Formula, Space group, System, Functional, Remark, Result, expt.
"H/Si(111) (1 ML, one H on each top Si)", -, "surface Si atom (bonded to 3 Si, and to O of the adsorbate; level with the adsorbate-free surface's top heavy atom) beside reacted hexafluoroacetylacetone (enol) (turned into C5H3F6O2 (with H from the slab, on Si)), coverage 0.87 per nm²", HSE06 ΔSCF on r2SCAN+rVV10 geometries, "its lab check passed, but had no case like this; other products may be lower", Si 2p3/2 core-electron binding energy (CEBE) from the adsorbate-free substrate's vacuum level on a scale anchored to one measured line 105.03 eV; ΔBE(Si 2p3/2) vs. the substrate peak 0.97 eV, -
LuTl3, Pm-3m, -, PBEsol, -, a-axis lattice constant 4.647 angstrom, a = 4.638 Å (diffraction)